## ZrI3 (Pmmn)
optB86b-vdW results
V/N: 37.1 Å³ per atom
experiment: ZrI3 (P63/mcm): volume 37.78 Å³/atom (diffraction)

## orthorhombic cobalt gallate (CoGa2O4) (Imma)
PBEsol results
V/N: 10.2 Å³ per atom

## orthorhombic Na2Ga2GeS6 (Fdd2)
HSE06+D3 results
V/N: 22.4 Å³ per atom
experiment: volume 23.31 Å³/atom (293 K, diffraction)

## calcium magnesium orthosilicate olivine
LAK results
V/N: 12.2 Å³ per atom
experiment: volume 12.20 Å³/atom (diffraction)

## monoclinic KYbSiS4 (P2_1)
r²SCAN results
remark: in a magnetic state that probably isn't this functional's lowest, since another run in it finds one of lower formation energy
V/N: 25.0 Å³ per atom
experiment: volume 24.10 Å³/atom (298 K, diffraction)

## CuCrO2 (R-3m)
SCAN results
V/N: 10.8 Å³ per atom
experiment: volume 10.91 Å³/atom (diffraction)

## HoPt2 (Fd-3m)
vdW-DF3-opt2 results
V/N: 18.4 Å³ per atom
experiment: volume 18.19 Å³/atom (diffraction)

## alpha-scandium
r²SCAN+D4 results
V/N: 24.7 Å³ per atom
experiment: volume 24.81 Å³/atom (diffraction)

## HgSb4S8 (C2/c)
rev-vdW-DF2 results
V/N: 24.0 Å³ per atom
experiment: volume 24.23 Å³/atom (diffraction)

## hexagonal uranium diboride (UB2) (P6/mmm)
LDA results
V/N: 10.5 Å³ per atom
experiment: volume 11.28 Å³/atom (diffraction)

## orthorhombic Ni4B3 (Pnma)
PBE0 results
V/N: 8.1 Å³ per atom
experiment: volume 8.36 Å³/atom (diffraction)

## hexagonal Sc5Pb3 (P6_3/mcm)
optB86b-vdW results
V/N: 23.9 Å³ per atom
experiment: volume 23.90 Å³/atom (diffraction)

## α-divanadium pentoxide (Pmmn)
vdW-DF2 results
V/N: 13.8 Å³ per atom
experiment: volume 12.80 Å³/atom (292 K, diffraction)

## scheelite lithium yttrium tetrafluoride
r²SCAN results
V/N: 11.9 Å³ per atom
experiment: volume 11.93 Å³/atom (diffraction)

## zinc-blende copper monochloride (F-43m), on the r2SCAN structure
AFQMC results
remark: in a supercell of 8 atoms, carried to the infinite crystal by the RPA
V/N: 19.7 Å³ per atom
experiment: volume 19.90 Å³/atom (diffraction)

## CeCo3B2 (P6/mmm)
r²SCAN results
V/N: 11.0 Å³ per atom
experiment: volume 11.23 Å³/atom (diffraction)

## alpha-antimony dioxide
AM05 results
V/N: 13.2 Å³ per atom
experiment: volume 12.90 Å³/atom (diffraction)

## SbSeI (Pnma)
rev-vdW-DF2 results
V/N: 31.8 Å³ per atom
experiment: volume 31.15 Å³/atom (diffraction)

## tetragonal iron monoselenide
BEEF-vdW results
V/N: 22.6 Å³ per atom
experiment: volume 19.66 Å³/atom (295 K, diffraction)

## orthorhombic Ba3GeS5 (Pnma)
r²SCAN results
V/N: 28.0 Å³ per atom
experiment: volume 27.49 Å³/atom (296 K, diffraction)

## Ti2GeC MAX phase (P63/mmc)
MS2 results
V/N: 13.1 Å³ per atom

## orthorhombic chromium dichloride (CrCl2) (Pnnm)
optB88-vdW results
V/N: 22.2 Å³ per atom
experiment: volume 23.00 Å³/atom (diffraction)

## ZrPd (Cmcm)
r²SCAN0 results
V/N: 18.8 Å³ per atom

## orthorhombic Sr2Co2O5 (Ima2)
r²SCAN+rVV10 results
V/N: 13.1 Å³ per atom
experiment: volume 13.36 Å³/atom (diffraction)